B2 AlNi (space group Pm-3m) / DFT (PBE) / lattice constant a 2.893 Å / density 5.876 g/cm³ / mean distance to the nearest neighbour 2.505 Å / shortest distance from Ni to its first shell of neighbours 2.505 Å / longest distance from Ni to its first shell of neighbours 2.505 Å [measured: a = 2.881 Å (B2), density 5.86 g/cm³]
rock-salt zinc(II) oxide (space group Fm3̄m, No. 225), -0.8% equibiaxial strain in (001) / RPBE / calculated smallest direct gap 2.482 eV [measured: unstrained ZnO (P63mc): band gap 3.25 eV]
Ta4NbC5 (space group P-6m2) / r2SCAN meta-GGA / lowest optical phonon at the zone centre (negative if imaginary) 41.36 cm⁻¹
2H-AuAlO2 (space group P63/mmc) / DFT (PBEsol) / lowest optical phonon at the zone centre (negative if imaginary) 58.40 cm⁻¹ / mean electronic relative permittivity 8.736 / long-wavelength refractive index (mean over directions) 2.956
ordered Sn₀.₇₅Ge₀.₂₅ (space group P4̄m2, No. 115), -2.4% equibiaxial strain in (001) / GFN1-xTB (tight binding) / energy relative to the unstrained cell 7.115 meV/atom / mean in-plane stress, positive in tension -1.559 GPa
AuIn (space group Fm-3m) / r2SCAN meta-GGA / density of states within about 0.2 eV of the Fermi level 0.339 states/eV per atom / energy relative to the P4/mmm structure -116.3 meV/atom
Sn3VS8 (space group Pmm2) / r2SCAN meta-GGA / net moment 0.1 μB per atom
ordered Ga₀.₇₅Al₀.₂₅N (space group P4̄3m, No. 215), (001) in-plane biaxial strain of +1.6%, no out-of-plane cell relaxation / HSE06@PBE / calculated smallest direct gap 3.332 eV [measured: Ga0.75Al0.25N (alloy, P63mc): band gap 3.95 eV (film, 106 nm, 300 K, spectroscopic ellipsometry)]
InCu₇O₄ (space group C2/m, No. 12), +0.75% equibiaxial strain in (001) / r2SCAN meta-GGA / calculated band gap 0.5 eV
NbTi₂Si₆ (space group C222, No. 21), +0.75% strain applied along the [010] axis / DFT (PBE) / lattice constant a 4.759 Å / lattice constant b 8.285 Å / lattice constant c 6.595 Å / density 4.562 g/cm³ / mean distance to the nearest neighbour 2.574 Å / shortest distance from Si to its first shell of neighbours 2.547 Å
ordered Sc₀.₅Al₀.₅N (space group P4/mmm, No. 123), +2% equibiaxial strain in (001) / DFT (PBE) / volume 10 Å³ per atom
C14 HfAl2 (space group P63/mmc), +3% biaxial strain in the (0001) plane / r2SCAN meta-GGA / lattice constant a 5.378 Å / lattice constant c 8.516 Å / density 7.237 g/cm³ / mean distance to the nearest neighbour 2.770 Å / shortest distance from Hf to its first shell of neighbours 3.073 Å / longest distance from Hf to its first shell of neighbours 3.296 Å [measured: unstrained HfAl2 (MgZn2 type (C14), P63/mmc): a = 5.244 Å; unstrained HfAl2 (P63/mmc): density 7.532 g/cm³ (X-ray)]
CuPt-ordered In2PAs (space group R3m) / SevenNet-l3i5 (machine-learned potential) / energy relative to the P3m1 structure -0.35 meV/atom
Sb₅Al₂P₂As₅ (space group R3m, No. 160) / DFT-LDA / volume 28 Å³ per atom
wurtzite GaP (space group P63mc) / DFT (PBEsol) / volume 20 Å³ per atom [measured: GaP (F-43m): volume 20.24 Å³/atom (diffraction)]
fcc elemental silver / PET-OMat-S (machine-learned potential) / shear modulus (Hill average) 21.85 GPa / Young's modulus (Hill average) 60.52 GPa / elastic constant C11 102.5 GPa / elastic constant C12 79.89 GPa / elastic constant C44 33.95 GPa [measured: shear modulus 28 GPa (fcc), Young's modulus 78 GPa, C11 120 GPa (fcc, single crystal, 298 K), C12 97.3 GPa (0 K, adiabatic), C44 46.1 GPa]
VReSe₄ (space group P6̄m2, No. 187), fixed MoReSe₄ cell / r2SCAN meta-GGA / density of states within about 0.2 eV of the Fermi level 0.509 states/eV per atom / spin polarisation near the Fermi level 20.10 % / largest spin moment on one atom 0.921 μB
Ba2BiTaO6 (space group R-3), +2.4% biaxial strain in the (10-10) plane / DFT (PBEsol) (remark: doubtful: the cells may differ in a second way, such as a distortion that only some of them made, so their differences needn't come from the stated change) / calculated band gap 2.3 eV [measured: Ba2BiTaO6 (R-3): band gap 3.2 eV (film, 40 nm, optical absorption)]
ordered Mg₀.₅Zn₀.₅O (space group R3̄m, No. 166), -4.5% equibiaxial strain in (0001) / GW (G₀W₀@PBEsol) / calculated smallest direct gap 5.306 eV [measured: Mg0.5Zn0.5O (alloy, P63mc): band gap 4.5 eV (film)]
ordered Zr₀.₇₅Ti₀.₂₅O₂ (space group Amm2, No. 38), at 8 GPa / r2SCAN meta-GGA / longest distance from O to its first shell of neighbours 2.074 Å / change in volume -4.008 %
ZrSnO₄ (space group Pc, No. 7) / MACE-MPA-0 (machine-learned potential) / volume 12 Å³ per atom
B₂AsSb (space group P4̄m2, No. 115) / MACE-MPA-0 (machine-learned potential) / volume 16 Å³ per atom
ScCu2GaO4 (space group P-3m1) / r2SCAN meta-GGA (remark: doubtful: it includes the strain energy of another functional's geometry) / energy of formation -2.0 eV per atom
MgZr₂N₃Br (space group P4/mmm, No. 123), fixed MgZr₂N₃I cell / r2SCAN meta-GGA / density of states within about 0.2 eV of the Fermi level 0.221 states/eV per atom / shear modulus (Hill average) 53.11 GPa / Young's modulus (Hill average) 129.4 GPa / elastic constant C11 304.8 GPa / elastic constant C12 83.19 GPa / elastic constant C13 20.83 GPa